When La2Ag2Cu (space group C2/m) is calculated with PET-MAD-S 1.6 (machine-learned potential), the lowest optical phonon at the zone centre (negative if imaginary) is 46.25 cm⁻¹. When CoPd2Ni4 (space group R3m) is calculated with EAM (force field), the volume is 12.3 Å³ per atom. When C6H4N2O4 (space group P21/c) (at 1.5 GPa) is calculated with LDA, the calculated band gap is 2.29 eV. We ran GGA-PBEsol on CaZnIn (space group C2/m) and found that its energy of formation is -0.40 eV per atom. When BaBe2CdB2O6F2 (space group P-3) is calculated with GGA-PBEsol, the energy of formation is -2.73 eV per atom. We ran GGA-PBEsol on Hf2Ga3 (space group Cmcm) and found that its volume is 17.4 Å³ per atom. Experimentally, Hf2Ga3 (Fdd2) has a volume of 17.53 Å³/atom (diffraction). We ran SevenNet-l3i5 (machine-learned potential) on CuAuSn (space group I4/mmm) (+3.6% uniaxial strain along [100]) and found that its energy relative to the unstrained cell is 4.285 meV/atom and its uniaxial stress, positive in tension is 2.056 GPa. When Ta4Pt5Pd (space group P4/mmm) is calculated with GGA-PBEsol, the density of states within about 0.2 eV of the Fermi level is 0.670 states/eV per atom, the shear modulus (Hill average) is 115.0 GPa, the Young's modulus (Hill average) is 300.7 GPa, the elastic constant C11 is 458.0 GPa, the elastic constant C12 is 127.3 GPa and the elastic constant C13 is 186.6 GPa. We ran GGA-PBEsol on Ti2CrMo (space group P4/mmm) and found that its calculated band gap is 0.00 eV. When Au3Hg4 (space group I4/mmm) is calculated with MS-PBEl (remark: doubtful: it includes the strain energy of another functional's geometry), the energy of formation is 0.10 eV per atom. We ran PET-MAD-S 1.6 (machine-learned potential) on ScCd2Zn (space group Fm-3m) and found that its energy of formation is -0.20 eV per atom. When Co2ZnSn4 (space group R-3m) is calculated with r²SCAN, the energy of formation is 0.04 eV per atom. We ran B3LYP on BaAgPO4 (space group P-421m) and found that its median energy of the optical transitions is 12.87 eV. When Mo3Sb (space group Pm-3n) (+1% biaxial strain in the (001) plane) is calculated with MS-B86bl, the density of states within about 0.2 eV of the Fermi level is 0.693 states/eV per atom. When LaAu3As2 (space group C2/m) is calculated with PET-OMAD-S (machine-learned potential), the shear modulus (Hill average) is 22.26 GPa, the Young's modulus (Hill average) is 60.95 GPa, the Poisson's ratio (Hill average) is 0.369, the longitudinal speed of sound in a polycrystal is 3.038 km/s, the transverse speed of sound in a polycrystal is 1.384 km/s and the elastic Debye temperature is 168.5 K. When B4NP2Sb (space group Pm) is calculated with GGA-PBEsol, the density of states within about 0.2 eV of the Fermi level is 0.082 states/eV per atom.